At the LAK level, Mg₆SeSTe₄ (space group Cm, monoclinic) shows a calculated E_g of 0.96 eV.
According to HSE06, a (11-20)-oriented Ga₂AlP₂Sb surface (space group P3m1, trigonal) (8.1 Å slab) has a calculated E_g of 1.62 eV.
At the HSE06@PBE level, a 2D slab of BiSbS₃ (space group C2/m, monoclinic) (1-layer slab) shows a calculated E_g of 1.95 eV.
According to LAK, selenium (space group C2, monoclinic) has a calculated E_g of 1.38 eV. Experimentally, Se (hexagonal, P3121) has a band gap of 1.74 eV (300 K).
At the HSE06@PBE level, a (100)-oriented zinc metastannate surface (space group C2/m, monoclinic) (19.0 Å slab) shows a calculated E_g of 2.27 eV. When bulk ZnSnO3 (R-3) is measured, the band gap is 3.7 eV (powder, optical absorption).
According to HSE06@PBE, the (010) surface of SnGeSTe (space group Cm) (8.4 Å film) has a calculated E_g of 1.32 eV.
According to HSE06@PBE, Li2CO3 (space group C2/m) has a calculated E_g of 6.57 eV. In the lab, Li2CO3 (C2/c) shows an optical gap of 7.5 eV (roughly, between 7.1 and 7.6 eV by the onset's assumed shape, at 295 K, by reflection electron energy loss spectroscopy).
At the HSE06@PBE level, a 2D slab of BiSbSeTe₂ (space group R3m, rhombohedral) (3-layer) shows a calculated E_g of 0.49 eV.
According to revPBE, the (11-20) surface of HfMoN2 (space group P-6m2) (5.9 Å film) has a calculated E_g of 0.00 eV.
According to r2SCAN+rVV10, a 2D slab of Y₂GeI₂ (space group R-3m, rhombohedral) (3-layer) has a calculated E_g of 0.40 eV.
According to r2SCAN, a 2D slab of Si₃H (fluorine replacing the outermost hydrogen) has a calculated E_g of 1.14 eV.
According to PBEsol, Na2Be2O3 (space group P21/c) has a calculated E_g of 4.33 eV.
According to HSEsol, the (001) surface of rock-salt SnTe (space group Fm-3m) (16.0 Å film) has a calculated E_g of 0.57 eV. In experiments on bulk SnTe (rock-salt, Fm-3m), the band gap is 0.3 eV (0 K, direct).
According to LDA, cadmium cyanamide (space group C2/m, monoclinic) has a calculated E_g of 2.15 eV.
According to PBEsol, a (10-10)-oriented TiNiGa surface (space group P-62m, hexagonal) (11.6 Å slab) has a calculated E_g of 0.00 eV.
According to GW (G0W0@PBEsol), ScGaO₃ (space group R3c, rhombohedral) has a calculated E_g of 5.69 eV.